* TaHfSe4 (No. 10), +1.5% [010]/[001] shear strain: PBE+D3(BJ) calculated band gap 0.00 eV
* CsCl-type ruthenium monoaluminide: DFT-PBEsol mean density of states in a window of roughly ±0.2 eV centred on EF 0.779 states/eV per atom, average Fermi velocity 5.674 10⁵ m/s, Hill-averaged shear modulus GH 115.7 GPa, E_Hill 295.5 GPa, C11 340.9 GPa, C12 161.6 GPa [expt.: shear modulus = 106 GPa (polycrystal, experimental column of Table 8), Young's modulus = 271 GPa (polycrystal, experimental column of Table 8)]
* Si6GeC5 (P31m), -2% biaxial strain in the (0001) plane: DFT-PBE CBM effective mass 0.35 m0
* Fe5Ni (No. 65), +6.75% [100]/[010] shear strain: DFT-PBE ⟨dNN⟩ 2.466 angstrom, shortest Fe nearest-neighbour distance 2.462 angstrom, longest center-to-vertex distance in the Fe coordination polyhedron 2.487 angstrom
* Si2C3 (R3m): DFT (r2SCAN) mean density of states in a window of roughly ±0.2 eV centred on EF 0.061 states/eV per atom
* NbMoS4 (No. 164), ε_biax = -1.6% in the (0001) plane: GFN1-xTB (tight binding) (remark: doubtful: it relaxed to a cell whose proportions differ from the given one's by over 8%) cell volume per atom 16.5 Å³ per atom
* SnSSe (No. 8), ε_biax = +1% in the (001) plane: r2SCAN+D3(BJ) CBM effective mass 0.39 m0
* NbWCo4 (No. 216): SevenNet-0 (machine-learned potential) Hill-averaged shear modulus GH 62.01 GPa, E_Hill 170.9 GPa, C11 295.0 GPa, C12 203.2 GPa, C44 75.86 GPa, Hill-averaged Poisson ratio 0.378
* NiCl2 (nickelous chloride) (No. 164): rev-vdW-DF2 cell length a 3.453 angstrom, c-axis lattice parameter 5.633 angstrom, crystal density 3.701 g/cm3, ⟨dNN⟩ 2.385 angstrom [expt.: NiCl2 (hexagonal, R-3m): density = 3.55 g/cm³ (298 K)]
* TiVCu2 (No. 25): RPBE cell volume per atom 14.0 Å³ per atom
* WSnS3Se (No. 156): MACE-MPA-0 (machine-learned potential) (remark: doubtful: it includes the strain energy of another functional's geometry) E_f -0.30 eV/atom
* KF (Fm-3m), at 12 GPa: MS2 CBM effective mass 0.52 m0